crystal  space group  case  method  result  lab value
CuPt-type InGaP2  -  -1.5% isotropic strain within the (0001) plane  HSE06@PBE  computed smallest direct gap 1.563 eV  unstrained Ga0.5In0.5P (CuPt-ordered, R3m): band gap = 1.85 eV (298 K, ordered alloy, smallest gap observed)
ZnCdCu2F8  Cmme  -  DFT (PBE)  volume 12.1 Å³ per atom  -
SiC (silicon carbide)  P3m1  -  DFT (PBE)  formation energy -0.27 eV per atom  SiC (phase not stated): formation enthalpy = -65.3 kJ/mol (298 K, marked uncertain)
HfGeSi  F222  -  r2SCAN meta-GGA  density of states within about 0.2 eV of the Fermi level 0.290 states/eV per atom  -
PdP2 (palladium diphosphide)  C2/c  +0.5% isotropic strain within the (001) plane  DFT-LDA  lowest optical phonon at the zone centre (negative if imaginary) 117.8 cm⁻¹  -
tetragonal tungsten disilicide  I4/mmm  -  optB88-vdW  lowest optical phonon at the zone centre (negative if imaginary) 244.1 cm⁻¹  -
PbHfO3 (lead hafnate)  I4/m  -  SevenNet-l3i5 (machine-learned potential)  volume 17.8 Å³ per atom  PbHfO3 (Pbam): volume = 14.12 Å³/atom (diffraction)
ZrCd2  I4/mmm  +3% biaxial (001) strain at constant perpendicular cell length  revTPSS  density of states within about 0.2 eV of the Fermi level 0.689 states/eV per atom; mean Fermi velocity 5.016 10⁵ m/s  -